| Formula | Symmetry | System | Theory | Remark | Result | experiment |
|---|---|---|---|---|---|---|
| wurtzite aluminum nitride | #186 | temperature: 300 | HSE06 | - | phonon thermal conductivity along c at 300 K from Boltzmann transport calculations with the HSE06 hybrid functional 312.25 W/(m K) | thermal conductivity 180 W/(m K) (wurtzite, ceramic) |
| Ge1 Sb1 Te1 | #164 | - | r2SCAN+rVV10 | - | average volume per atom 29.1 Å³/atom | - |
| Li1 Ni1 Rh1 Sb1 | #129 | - | r²SCAN | - | rms Fermi velocity 4.06 10⁵ m/s; largest plasma frequency divided by the smallest 1.58 | - |
| Be3 Cd1 Se4 | #215 | - | r²SCAN | - | net spin moment 0.00 μB/atom | - |
| Ir1 Zr2 | #140 | - | r²SCAN | - | width of the photon-energy range with indefinite permittivity 0.00 eV; metric chroma (C*) 5; lightness L* 79; a* (+ red, − green) -3; CIE 1976 colour parameter b* 4; smallest principal plasma frequency ħω_p 3.39 eV | - |
| Bi1 Pd1 | #194 | - | r2SCAN+rVV10 | - | bulk modulus 106 GPa | - |
| Ag1 Sc1 Te2 | #113 | - | perturbation theory (r2SCAN) | - | ε_∞ used in AMSET 13.0 | - |
| Fe1 Mn1 Ni6 | #123 | - | r²SCAN | - | E_f -0.18 eV/atom | - |
| O7 Si2 Zn3 | #4 | - | r²SCAN | - | average volume per atom 12.1 Å³/atom | - |
| CsTlIn2Te4 | C2/c | - | r2SCAN+rVV10 | - | bulk modulus 16 GPa | - |
| beta-potassium bismuth sulfide | - | - | r2SCAN+rVV10 | - | orientation-averaged dn/dp 6.76 10⁻³ per GPa; highest photoelastic stress coefficient 40.58 per TPa; maximum acousto-optic figure of merit M_2 for longitudinal waves 14.14 10⁻¹⁵ s³/kg; max. Brillouin FOM (n⁷p²/ρv) 524 10⁻⁹ m² s/kg | - |
| LiBiO3 | R-3 | - | r²SCAN | - | high-frequency relative permittivity 4.49; wavenumber of the lowest optical phonon at the Γ point 91 1/cm; highest zone-centre vibrational frequency including the LO shift 599 1/cm | - |
| As2 Cl1 Ga2 H2 I1 | #156 | - | r2SCAN with independent particles and HSE06's gap, at long wavelengths | - | Δn(ω→0) in the IPA 0.260; independent-particle refractive index in the long-wavelength limit 2.42 | - |
| In2 Mo1 Se10 Ta4 | #164 | - | rev-vdW-DF2 | - | E_f -0.66 eV/atom | - |
| Cd1 O1 Sc3 | #221 | - | r²SCAN | - | crystal density 5.05 g/cm3; energy above the lowest-energy combination of other phases -66 meV/atom; E_coh per atom 4.72 eV/atom; DOS at E_F 0.45 per eV per atom | - |
| BiSbAs2 | Pmc21 | - | HSE06 | without spin-orbit coupling | theoretical bandgap energy 0.05 eV | - |
| Bi1 S2 Sc4 | #63 | - | r²SCAN | - | bulk modulus 88 GPa | - |
| Mg2VO3 | I4/mmm | - | r²SCAN | - | E_f -2.71 eV/atom | - |
| PbPtO2 | Cmcm | - | r²SCAN | - | E_f -0.73 eV/atom | - |
| Al32O47 | C2 | wavelength: 193, thickness: 2000, diameter: 50, bias: 3, gap: HSE06, bands: semilocal, electron mobility: 219, hole mobility: 1.7 | a device simulation on DFT inputs | with an input set by hand | photodiode electron mobility μ_n 219.0 cm²/Vs; photodiode hole mobility μ_h 1.7 cm²/Vs | - |
| brookite titanium dioxide | - | - | r²SCAN | - | average volume per atom 10.7 Å³/atom | volume 10.72 Å³/atom (diffraction) |
| As2 Br1 K2 Zn2 | #139 | (107)-oriented surface | r²SCAN | - | surface energy 0.35 J/m2 | - |
| LiZrTe2 | P-3m1 | (01-12) surface | r2SCAN+D4 | - | surface energy 0.46 J/m2 | - |
| scandium(III) sulfide | #70 | - | Boltzmann equation in r2SCAN | - | proportion of κ_L due to wave-like phonon tunnelling at 300 K (Boltzmann equation, r2SCAN) 7.16 %; ratio of largest to smallest principal lattice thermal conductivity at 300 K from the phonon Boltzmann equation at the r²SCAN level 1.07; lattice thermal conductivity along the least conductive direction at 300 K (BTE, r2SCAN) 4.96 W/(m K); average frequency-normalised phonon linewidth at 300 K (Boltzmann transport, r2SCAN) 1.23 %; direction-averaged lattice contribution to the thermal conductivity at 300 K from Boltzmann transport theory at the r2SCAN level 5.15 W/(m K) | - |